| Formula | Symmetry | Case | Method | Remark | Result | lab value |
|---|---|---|---|---|---|---|
| hexagonal Ti2RhPtGa2 | P-6m2, hexagonal | - | BLYP | - | density of states within about 0.2 eV of the Fermi energy 0.653 states/eV per atom | - |
| LaPt2Al2 | P4/mmm | - | r²SCAN | - | electrical resistivity at 300 K 24.1 μΩ cm | - |
| L21 TiCu2Al | - | -1.6% (001) biaxial strain | HSE | - | lowest optical phonon frequency at Γ (imaginary shown as negative) 149.0 1/cm | - |
| tetragonal Zr2TiAg | P4_2/mmc, tetragonal | - | r2SCAN+SOC | - | density of states within about 0.2 eV of the Fermi energy 1.232 states/eV per atom | - |
| Cd2HgSe3 | Cc | +1.5% biaxial strain in the (001) plane, other dimensions held | GGA-PBEsol | - | lowest optical phonon frequency at Γ (imaginary shown as negative) 27.22 1/cm | - |
| orthorhombic ZnLi2SiS4 | Pmn2_1, orthorhombic | - | MGGAC | doubtful | conduction-band effective mass 0.34 m0 | - |
| orthorhombic Cu5Al3 | Cmmm, orthorhombic | - | GGA-PBEsol | without LO-TO splitting | top zone-centre optical mode 361 1/cm | - |
| rhombohedral NaLi2As | R3m, rhombohedral | - | GGA-PBEsol | - | heat of formation -0.55 eV/atom | - |
| orthorhombic TaPt | Amm2, orthorhombic | - | DFT-LDA | - | density of states within about 0.2 eV of the Fermi energy 0.823 states/eV per atom | - |
| Sr3Zn2O5 | Immm | - | MACE-MPA-0 (machine-learned potential) | - | Debye temperature from elastic constants 413.8 K | - |
| tetragonal TiMoCu | P4/nmm, tetragonal | - | GGA-PBEsol | without LO-TO splitting | top zone-centre optical mode 292 1/cm | - |
| tetragonal PbGe7 | I-42m, tetragonal | - | r2SCAN+rVV10+SOC | - | heat of formation 0.10 eV/atom | - |
| NiWO4 | P2/c | +1.5% biaxial strain in the (010) plane | r2SCAN+SOC | not the ground state | net spin moment 0.33 Bohr magnetons per atom | - |
| hexagonal YPd2In | P6_3/mmc, hexagonal | at 9 GPa | MN12-SX | - | computed band gap 0.00 eV | - |
| trigonal Li2Nb2Se3O | P3m1, trigonal | - | HSE | without LO-TO splitting | top zone-centre optical mode 502 1/cm | - |
| monoclinic HgSb2Te2Cl2 | C2/m, monoclinic | - | PBEsol+D3 | doubtful: it includes the strain energy of another functional's geometry | heat of formation -0.36 eV/atom | - |
| orthorhombic Ni5Al3 | Cmmm, orthorhombic | +1% (010) biaxial strain | CHGNet 0.3.0 (machine-learned potential) | doubtful: it relaxed to a cell whose proportions differ from the given one's by over 8% | ΔE vs. the undeformed cell 1.464 meV atom⁻¹; mean biaxial stress (tension positive) 1.862 GPa | - |
| NaAsS2 | R-3m | - | GGA-PBEsol | - | average volume per atom 19.7 Å³ per atom | NaAsS2 (P21/c): volume = 23.00 Å³/atom (diffraction) |
| tetragonal Mg2Sc2Cu | I4/mmm, tetragonal | - | GGA-PBEsol | without LO-TO splitting | top zone-centre optical mode 258 1/cm | - |
| tetragonal HfPdCu | I4mm, tetragonal | - | HSE | - | computed band gap 0.00 eV | - |
| tetragonal Sr4GeTe5 | I4/mmm, tetragonal | fixed Sr4SnTe5 cell | HSE | - | computed smallest direct gap 1.633 eV | - |
| monoclinic Ba2LaZrO6 | C2/m, monoclinic | ε_[010] = -0.8%, uniaxial | MACE-MPA-0 (machine-learned potential) | without LO-TO splitting | top zone-centre optical mode 628 1/cm | - |
| tetragonal La2PSb | P4/mmm, tetragonal | - | DFT-LDA | - | lowest optical phonon frequency at Γ (imaginary shown as negative) 68.32 1/cm | - |
| Au4InPd7 | P-43m | - | HSE | doubtful: the cell and its end members may not have kept one structure | E_mix (ref. AuIn2 and AuPd2, both Fm-3m) -162.9 meV atom⁻¹ | - |
| zinc-blende ZnSe | F-43m, cubic | - | DFT-LDA | - | average volume per atom 21.4 Å³ per atom | volume = 22.55 Å³/atom (diffraction) |
| tetragonal Rb2AsOF5 | I4mm, tetragonal | - | vdW-DF2 | without LO-TO splitting | top zone-centre optical mode 782 1/cm | - |
| trigonal RbScMnCl6 | P312, trigonal | - | HSE | - | heat of formation -2.09 eV/atom | - |
| tetragonal SrCu2GeP | I4mm, tetragonal | fixed SrPd2GeP cell | HSE | - | density of states within about 0.2 eV of the Fermi energy 0.215 states/eV per atom | - |
| rhombohedral Si5GeSn4 | R3m, rhombohedral | at 4 GPa | MACE-MPA-0 (machine-learned potential) | without LO-TO splitting | top zone-centre optical mode 443 1/cm | - |
| Cd2MgS2Te | P3m1 | - | GGA-PBEsol | without LO-TO splitting | top zone-centre optical mode 297 1/cm | - |
| trigonal Te4As3PI4 | P3m1, trigonal | ε_[1-100] = +0.8%, uniaxial | DFT-LDA | - | average volume per atom 29.4 Å³ per atom | - |
| cubic TiPtCoAl | F-43m, cubic | - | SCAN | not the ground state | net spin moment 0.50 Bohr magnetons per atom | - |